orthorhombic CuGaO₂ (copper(I) gallium oxide) in Cmc2₁, #36 was studied in PBEsol, where its lattice parameter along the a axis equals 3.172 angstrom, its cell length b equals 5.839 angstrom, its lattice constant c equals 9.801 angstrom, its mass per unit volume equals 6.047 g/cm³, its average nearest-neighbor distance ⟨dNN⟩ equals 1.874 angstrom and its minimum first-shell coordination distance d_min of O equals 1.829 angstrom. When CuGaO2 (R-3m) is measured, the density is 6.034 g/cm³ (X-ray). Within PBEsol, trigonal Cd₃Zn₃S₅Se in P3m1, #156 (uniaxial strain ε = +3% along [112̄0]) is found to have a lattice parameter along the a axis of 3.967 angstrom, a lattice constant c of 19.55 angstrom, a mass per unit volume of 4.714 g/cm³, an average nearest-neighbor distance ⟨dNN⟩ of 2.382 angstrom, a minimum first-shell coordination distance d_min of Zn of 2.308 angstrom and a longest Zn–neighbour distance in the first coordination sphere of 2.459 angstrom. Within PBE, orthorhombic TiNb₂TaSi₄ in Pmm2, #25 is found to have a lattice parameter along the a axis of 3.504 angstrom, a cell length b of 7.636 angstrom, a lattice constant c of 4.689 angstrom, a mass per unit volume of 6.974 g/cm³ and an average nearest-neighbor distance ⟨dNN⟩ of 2.602 angstrom. hexagonal Ni₂Ge (dinickel germanide) in P6₃/mmc, #194 (under 6 GPa pressure) was studied in PBE, where its lattice parameter along the a axis equals 3.994 angstrom, its lattice constant c equals 5.027 angstrom, its mass per unit volume equals 9.088 g/cm³, its average nearest-neighbor distance ⟨dNN⟩ equals 2.375 angstrom and its mean bond length between the Ge site and its 11 nearest neighbours equals 2.518 angstrom. In experiments on Ni2Ge (B8_1, P63/mmc) at ambient pressure, a = 3.934, c = 5.056 Å. monoclinic KAg₃Se₂ in C2/m, #12 (biaxially strained by +0.8% in the (010) plane) was studied in PBEsol, where its lattice parameter along the a axis equals 16.41 angstrom, its cell length b equals 4.273 angstrom, its lattice constant c equals 8.787 angstrom, its mass per unit volume equals 6.181 g/cm³, its average nearest-neighbor distance ⟨dNN⟩ equals 2.731 angstrom and its minimum first-shell coordination distance d_min of Se equals 2.585 angstrom. Experiment gives KAg3Se2 (C2/m) a = 16.61, b = 4.384, c = 8.759 Å (crystal structure determination, on the paper's own axes). tetragonal Te (tellurium) in P4/mmm, #123 was studied in PBEsol, where its lattice parameter along the a axis equals 3.157 angstrom, its lattice constant c equals 3.136 angstrom, its mass per unit volume equals 6.779 g/cm³ and its average nearest-neighbor distance ⟨dNN⟩ equals 3.136 angstrom. In experiments on Te (A8, P3121), the density is 6.23 g/cm³ (X-ray). Zr2V2WMo in C2/m was studied in PBE, where its lattice parameter along the a axis equals 9.088 angstrom, its cell length b equals 5.338 angstrom, its lattice constant c equals 5.278 angstrom, its mass per unit volume equals 8.905 g/cm³, its average nearest-neighbor distance ⟨dNN⟩ equals 2.784 angstrom and its β (conventional cell) equals 124.7 °. monoclinic TaMo₂CN₂ in Cm, #8 (biaxially strained by +0.8% in the (100) plane) was studied in PBEsol, where its lattice parameter along the a axis equals 7.554 angstrom, its cell length b equals 2.922 angstrom, its lattice constant c equals 5.785 angstrom, its mass per unit volume equals 11.00 g/cm³, its average nearest-neighbor distance ⟨dNN⟩ equals 2.183 angstrom and its minimum first-shell coordination distance d_min of C equals 2.181 angstrom. Within PBEsol, a 2D form of CuBr (cuprous bromide) is found to have a lattice parameter along the a axis of 3.853 angstrom, an average nearest-neighbor distance ⟨dNN⟩ of 2.442 angstrom and a geometric thickness (center to center of the outermost atoms) of 3.566 angstrom. Within PBE+U, orthorhombic Co₂Bi₃O₇ in Cmc2₁, #36 is found to have a lattice parameter along the a axis of 20.24 angstrom, a cell length b of 5.677 angstrom and a lattice constant c of 5.697 angstrom. AuCu5I6 in P3m1 was studied in PBEsol, where its lattice parameter along the a axis equals 4.246 angstrom, its lattice constant c equals 21.21 angstrom, its mass per unit volume equals 6.397 g/cm³ and its average nearest-neighbor distance ⟨dNN⟩ equals 2.594 angstrom. Within r2SCAN+rVV10, rhombohedral graphite (C) in R-3m (-1% biaxial strain in the (0001) plane) is found to have a lattice parameter along the a axis of 2.433 angstrom, a lattice constant c of 10.00 angstrom, a mass per unit volume of 2.335 g/cm³, an average nearest-neighbor distance ⟨dNN⟩ of 1.405 angstrom, a minimum first-shell coordination distance d_min of C of 1.405 angstrom and a longest C–neighbour distance in the first coordination sphere of 1.405 angstrom. In experiments on unstrained C (graphite, rhombohedral (β), R-3m), a = 2.46, c = 10.1 Å. In experiments on unstrained C (pyrolytic carbon), the density is 2.2 g/cm³ (293 K). hexagonal Ti₂Ga in P6₃/mmc, #194 (under 5 GPa pressure) was studied in LDA, where its lattice parameter along the a axis equals 4.385 angstrom, its lattice constant c equals 5.242 angstrom, its mass per unit volume equals 6.295 g/cm³, its average nearest-neighbor distance ⟨dNN⟩ equals 2.561 angstrom, its minimum first-shell coordination distance d_min of Ga equals 2.532 angstrom and its longest Ga–neighbour distance in the first coordination sphere equals 2.851 angstrom. Experimentally, Ti2Ga (B8_2 (Ni2In type), P63/mmc) at ambient pressure has a = 4.514 Å. Within PBE, TiCo6Ge6 in P6/mmm is found to have a lattice parameter along the a axis of 5.033 angstrom and a lattice constant c of 7.701 angstrom. cubic Cs₂SiF₆ (caesium hexafluorosilicate) in Fm3̄m, #225 was studied in PBEsol, where its lattice parameter along the a axis equals 8.851 angstrom, its mass per unit volume equals 3.907 g/cm³, its average nearest-neighbor distance ⟨dNN⟩ equals 2.033 angstrom, its minimum first-shell coordination distance d_min of F equals 1.708 angstrom and its longest F–neighbour distance in the first coordination sphere equals 1.708 angstrom. Measurements on Cs2SiF6 (Fm-3m) find a = 8.89 Å (K2PtCl6 type (J1_1)). Cs2MgH2F2 in I4/mmm was studied in PBEsol, where its lattice parameter along the a axis equals 4.208 angstrom, its lattice constant c equals 14.62 angstrom, its mass per unit volume equals 4.234 g/cm³, its average nearest-neighbor distance ⟨dNN⟩ equals 2.290 angstrom, its minimum first-shell coordination distance d_min of Mg equals 1.952 angstrom and its longest Mg–neighbour distance in the first coordination sphere equals 2.104 angstrom. Within PBE, rhombohedral In₃Ga₃AlSb₇ in R3m, #160 is found to have a lattice parameter along the a axis of 4.526 angstrom, a lattice constant c of 77.67 angstrom, a mass per unit volume of 5.181 g/cm³ and an average nearest-neighbor distance ⟨dNN⟩ of 2.731 angstrom. Within PBE+D3(BJ), hexagonal WMoS₄ in P6̄m2, #187 (under 0.5 GPa pressure) is found to have a lattice parameter along the a axis of 3.146 angstrom, a lattice constant c of 12.02 angstrom, a mass per unit volume of 6.574 g/cm³, an average nearest-neighbor distance ⟨dNN⟩ of 2.401 angstrom, a minimum first-shell coordination distance d_min of Mo of 2.397 angstrom and a longest Mo–neighbour distance in the first coordination sphere of 2.397 angstrom. orthorhombic Ba₂SrHfTi₂O₉ in Cmmm, #65 was studied in r2SCAN, where its lattice parameter along the a axis equals 5.697 angstrom, its cell length b equals 17.06 angstrom, its lattice constant c equals 4.044 angstrom, its mass per unit volume equals 6.596 g/cm³, its average nearest-neighbor distance ⟨dNN⟩ equals 2.148 angstrom and its minimum first-shell coordination distance d_min of Sr equals 2.828 angstrom. Within PBEsol, TeCrO6 in P4cc (at 2.5 GPa) is found to have a lattice parameter along the a axis of 4.976 angstrom, a lattice constant c of 7.701 angstrom, a mass per unit volume of 4.799 g/cm³, an average nearest-neighbor distance ⟨dNN⟩ of 1.767 angstrom and a mean bond length between the Te site and its 5 nearest neighbours of 1.914 angstrom. Within PBE+D3(BJ), tetragonal Pd₃Bi₂AlI₂ in I4̄m2, #119 (under 1.5 GPa pressure) is found to have a lattice parameter along the a axis of 3.719 angstrom, a lattice constant c of 27.52 angstrom, a mass per unit volume of 8.881 g/cm³, an average nearest-neighbor distance ⟨dNN⟩ of 2.817 angstrom, a minimum first-shell coordination distance d_min of I of 3.097 angstrom and a longest I–neighbour distance in the first coordination sphere of 3.097 angstrom. Within PBE, monoclinic NaSc₂AuO₄ in C2/m, #12 (uniaxial strain ε = -0.8% along [100]) is found to have a lattice parameter along the a axis of 12.61 angstrom, a cell length b of 3.264 angstrom, a lattice constant c of 5.614 angstrom, a mass per unit volume of 5.424 g/cm³, an average nearest-neighbor distance ⟨dNN⟩ of 2.074 angstrom and a minimum first-shell coordination distance d_min of Sc of 2.088 angstrom. K2PdF4 in I4/mmm (-3% biaxial strain in the (001) plane) was studied in PBE, where its lattice parameter along the a axis equals 4.255 angstrom, its lattice constant c equals 13.39 angstrom, its mass per unit volume equals 3.571 g/cm³, its average nearest-neighbor distance ⟨dNN⟩ equals 2.277 angstrom, its minimum first-shell coordination distance d_min of K equals 2.614 angstrom and its longest K–neighbour distance in the first coordination sphere equals 3.019 angstrom. Within r2SCAN, monoclinic BeCd₄Se₂Te₃ in Cm, #8 is found to have a lattice parameter along the a axis of 22.74 angstrom, a cell length b of 4.370 angstrom, a lattice constant c of 6.232 angstrom, a mass per unit volume of 5.568 g/cm³, an average nearest-neighbor distance ⟨dNN⟩ of 2.574 angstrom and a β (conventional cell) of 105.7 °.